Calculated properties

CaLaY<sub>2</sub>Te<sub>4</sub> (calcium lanthanum yttrium telluride) [P2/m], +1.6% uniaxial strain parallel to [001]; r2SCAN+SOC; DOS near E<sub>F</sub> (about ±0.2 eV) 0.528 states/eV per atom
V<sub>2</sub>Se (vanadium selenide) [P4/nmm]; r2SCAN+D3(BJ); cell parameter a 3.131 Å; unit cell dimension c 9.486 Å; ρ<sub>calc</sub> 6.460 g/cm³; ⟨d<sub>NN</sub>⟩ 2.535 Å; min. Se–1NN distance 2.503 Å; d<sub>max</sub> from Se to its first coordination shell 2.619 Å
HfMoWN<sub>3</sub> (hafnium molybdenum tungsten nitride) [Imm2]; DFT-r2SCAN; d<sub>max</sub> from N to its first coordination shell 2.133 Å
PdPt<sub>3</sub>Si<sub>4</sub> (palladium platinum silicide) [P-1], -4.5% uniaxial strain parallel to [100]; DFT-r2SCAN; V/N 14.8 Å^3/atom
C2H6N10O2 [P-1], +1% biaxial strain in the (001) plane; HSE06+D3; computed band gap E<sub>g</sub> 4.71 eV
Co<sub>2</sub>CuAl<sub>3</sub> intermetallic [P3m1]; TPSS; DOS near E<sub>F</sub> (about ±0.2 eV) 0.597 states/eV per atom; spin polarisation of the electronic states near the Fermi level -48.84 %; highest spin magnetic moment among all atomic sites 1.870 Bohr magnetons
Mg<sub>4</sub>PdPt<sub>2</sub> intermetallic [R-3m]; MACE-MPA-0 (machine-learned potential); K<sub>0</sub> 81 GPa
Mo<sub>5</sub>Fe<sub>3</sub>Ni<sub>2</sub> intermetallic [Cm], 10 GPa; DFT-HSE06; net magnetic moment μ 0.99 μB per atom
delafossite ScCuO2 [R-3m], +3% biaxial strain in the (0001) plane; r2SCAN-L; V/N 13.4 Å^3/atom [experimental value: unstrained ScCuO2 (R-3m): volume 12.75 Å³/atom (diffraction)]
Pt<sub>5</sub>NiAu<sub>4</sub> intermetallic [P4/mmm]; DFT-PBEsol; DOS near E<sub>F</sub> (about ±0.2 eV) 0.862 states/eV per atom; spin polarisation of the electronic states near the Fermi level -17.32 %; highest spin magnetic moment among all atomic sites 0.799 Bohr magnetons
Ba<sub>4</sub>RuAu intermetallic [C2/m]; DFT-r2SCAN; formation energy from the elements -0.10 eV/atom
InAlO<sub>3</sub> (indium aluminum oxide) [R3c]; DFT-r2SCAN (remark: doubtful: two programs disagree under PBEsol); optical anisotropy Δn (n<sub>e</sub> − n<sub>o</sub>) -0.060